Computed values

zinc-blende MnSe [F-43m]
functional: r2SCAN
theoretical band gap: 2.2 eV
experiment: MnSe (F-43m): band gap = 3.4 eV (film)

RuPtIn₂ intermetallic [Fm3̄m]
functional: r²SCAN+rVV10
shear modulus: 44 GPa
Young's modulus: 122 GPa

Zr₃Rh₂IrIn₃ intermetallic [P6̄]
functional: LDA
shear modulus: 46 GPa
Young's modulus: 126 GPa

ZnAl₄P₄S [P3m1]
functional: r2SCAN
net magnetic moment: 0.0 μB/atom

Nb₂CN [P6₃/mmc], spin-orbit: if heavy
functional: r2SCAN
logarithmic mean energy of the phonons that couple: 26.8 meV
London penetration depth without defects in r2SCAN, with any correction for spin-orbit coupling: 48 nm
coherence length without defects in r2SCAN, with any correction for spin-orbit coupling: 73 nm
spread of the superconducting gap over the Fermi surface in r2SCAN, with any correction for spin-orbit coupling: 18 %
product of λ and the phonons' mean square energy in r2SCAN, with any correction for spin-orbit coupling: 917 meV²

As₂O₅ [P2₁/c]
functional: HSE06
theoretical band gap: 3.3 eV

CaICl [C2/m]
functional: HSE06
complexity factor of the electrons in HSE06: 2
electron mass in HSE06, in the lightest direction: 0.63 mₑ
electron mass in HSE06, in the heaviest direction: 2.40 mₑ
least vertical distance from the electrons' band to the next, near its edge, in HSE06: 0.01 eV
assured complexity factor of the electrons in HSE06: 1.4
assured density-of-states mass of the electrons in HSE06: 0.91 mₑ

orthorhombic Ga₂Se₃ [Imm2]
functional: r²SCAN with independent particles and HSE06's gap, at long wavelengths
long-wave birefringence by independent particles: 0.088
long-wave refractive index by independent particles: 2.65
experiment: Ga2Se3 (F-43m): refractive index = 2.7 (Wemple-DiDomenico fit to the index from reflectance below the gap)

Os₃PtCu intermetallic [P3̄m1]
functional: r2SCAN
theoretical band gap: 0.0 eV

Li₂HgSiTe₄ [I4̄2m], temperature: 300
functional: Boltzmann equation in PET-MAD, on a structure that the potential relaxed and DFT didn't
mean lattice thermal conductivity at 300 K by the Boltzmann equation in a learned potential: 2.18 W/(m K)
lattice thermal conductivity in its best direction at 300 K by the Boltzmann equation in a learned potential: 2.37 W/(m K)
lattice thermal conductivity in its worst direction at 300 K by the Boltzmann equation in a learned potential: 1.78 W/(m K)
ratio of the best direction's lattice thermal conductivity to the worst's at 300 K by the Boltzmann equation in a learned potential: 1.33
mean lattice thermal conductivity with one isotope of each element at 300 K by the Boltzmann equation in a learned potential: 2.21 W/(m K)
mean width of the phonons, as a share of their frequency, at 300 K by the Boltzmann equation in a learned potential: 1.82 %

silver magnesium fluoride Ag₂MgF₈ [P2₁/c]
functional: HSE06 with independent particles, at long wavelengths
long-wave birefringence by independent particles on HSE06's bands: 0.410
long-wave refractive index by independent particles on HSE06's bands: 1.71

sodium copper oxide Na₄Cu₂O₃ [Cmcm], temperature: 300, mass of: Na, mass: 39.1
functional: Boltzmann equation in PET-MAD, on a structure that the potential relaxed and DFT didn't, with Na's mass set to 39.1
share of the lattice thermal conductivity that is tunnelling between modes at 300 K by the Boltzmann equation in a learned potential, with one element's mass changed: 11.32 %
share of the heat-carrying phonons' scattering that is by four-phonon collisions at 300 K by the Boltzmann equation in a learned potential, with one element's mass changed: 9.2 %
free path beyond which half of the heat is carried at 300 K by the Boltzmann equation in a learned potential, with one element's mass changed: 19.3 nm
lattice thermal conductivity along a at 300 K by the Boltzmann equation in a learned potential, with one element's mass changed: 3.49 W/(m K)
lattice thermal conductivity along b at 300 K by the Boltzmann equation in a learned potential, with one element's mass changed: 3.91 W/(m K)
lattice thermal conductivity along c at 300 K by the Boltzmann equation in a learned potential, with one element's mass changed: 3.03 W/(m K)

francium hydride FrH [Pm3̄m]
functional: r2SCAN
theoretical Kane energy of the transition across the least direct gap: 2.73 eV

B2 ScRu [Pm-3m]
functional: r2SCAN
formation energy: -0.6 eV/atom
experiment: formation enthalpy = -89 kJ/mol, or -0.461 eV per atom (give or take 0.023, by direct synthesis calorimetry)

neodymium aluminum oxide Nd₂AlO₃ [Immm]
functional: PBEsol
volume: 14 Å³/atom

NaGdMnTiO₆ [Pc]
functional: HSE06
theoretical band gap: 3.2 eV

Ti₇O₈N₃ [C2/m], wavelength: 555, thickness: 200
functional: PBEsol
least plasma energy over polarisations: 0.71 eV
ratio of the second-greatest to the greatest of the three principal plasma energies: 0.61
width of the clear window above the lowest plasmon: 0.00 eV
reflectance at 555 nm: 17 %
plasmonic quality −ε1/ε2 at 555 nm: 0.00
lightness L*: 48

lutetium nickel zinc germanide LuNiZnGe₂ [I4̄m2]
functional: PBEsol
bulk modulus: 116 GPa

tantalum selenide Ta₂Se [P4/nmm]
functional: optB86b-vdW
density: 12.93 g/cm³
states at Fermi level: 0.652 per eV per atom

LiScAl₂ intermetallic [P4/mmm], (111) slab
functional: r²SCAN+rVV10
surface energy: 1.3 J/m2

lithium yttrium zirconium nitride Li₂YZr₂N₄ [R3̄m], spin-orbit: if heavy
functional: r2SCAN
resistivity at 300 K of a square wire 8 nm wide in r2SCAN, with any correction for spin-orbit coupling: 38.6 μΩ cm

strontium calcium cobalt nitride SrCa₂Co₃N₃ [Pmmm]
functional: r2SCAN
free path beyond which half of the heat is carried at 300 K by the Boltzmann equation in r2SCAN: 27.5 nm
share of the heat-carrying phonons' scattering that is by four-phonon collisions at 300 K by the Boltzmann equation in r2SCAN: 6.3 %

Hf2(CN2)F6 [Cmmm], start: r²SCAN
functional: G0W0 from r²SCAN
least direct gap by G0W0 from r2SCAN: 6.41 eV
excess of the least direct gap over the band gap by G0W0 from r2SCAN: 0.00 eV

GeSiB₅ [C2]
functional: r²SCAN+rVV10
bulk modulus: 162 GPa